Simulation summary

| compound | space group | measured | theory | heat of formation [eV per atom] |
|---|---|---|---|---|
| Th$_2$HfZr$_3$Se$_6$S$_6$ | P$\bar{1}$ | - | r2SCAN+rVV10 | -1.8 |
| S$_4$O$_{12}$ | P$\bar{4}$2$_1$c | SO3 (monoclinic α): formation enthalpy -455 kJ/mol (298 K) | r2SCAN+D4 | -1.1 |
| AgCu$_2$SbS$_4$ | I$\bar{4}$2m | - | r2SCAN+rVV10 | -0.3 |
| Ca2TiSe4 | P1 | - | r²SCAN | -1.8 |
| Ga$_3$VO$_6$ | C2/c | - | r2SCAN+U | -2.3 |
| niobium trisulfide | P2$_1$/m | - | r2SCAN+rVV10 | -0.9 |
| Cu2ZnMn(AsO4)2 | Pmma | - | r2SCAN+U | -1.4 |
| Li$_4$InO$_2$ | P$\bar{3}$m1 | - | r²SCAN | -1.7 |
| BeNiHfS$_4$ | P3m1 | - | r2SCAN+rVV10 | -1.2 |
| NaCuVF$_7$ | C2/c | - | r2SCAN+U | -2.7 |
| ScNbF$_7$ | C2/m | - | r2SCAN+rVV10 | -3.7 |
| RhIr2S4 | Fd-3m | - | r²SCAN | -0.4 |
| InTi$_2$RuO$_5$ | Pmma | - | r2SCAN+U | -2.5 |
| iron(III) oxide | I2$_1$2$_1$2$_1$ | Fe2O3 (hematite, R-3c): formation enthalpy -196.5 kcal/mol (298 K) | r2SCAN+U | -1.7 |
| CuAsS | Imm2 | CuAsS (Pnma): formation enthalpy -64.11 kJ/mol, or -0.2215 eV/atom (298 K, EMF with Cu+ solid electrolyte) | r²SCAN | -0.2 |
| AuSn2SiAs3 | Pbam | - | r2SCAN+rVV10 | -0.1 |
| RaZrO$_3$ | Pm$\bar{3}$m | - | r²SCAN | -3.5 |
| Th$_{14}$SbAs$_6$O$_7$N$_7$ | P3 | - | r2SCAN+rVV10 | -2.5 |
| Tb$_2$FeCoSi$_2$ | Pmn2$_1$ | - | r²SCAN | -0.6 |
| V$_2$CuSn | C2/m | - | r²SCAN | -0.1 |
| CoNi$_2$P | P4/nmm | - | r2SCAN+rVV10 | -0.2 |
| BaCaGa4O8 | Imm2 | - | r²SCAN | -2.5 |
| NdZr$_3$Ta$_2$ | P4/nmm | - | r²SCAN | 0.1 |
| GdTi$_4$Fe$_5$ | P4/m | - | r²SCAN | 0.0 |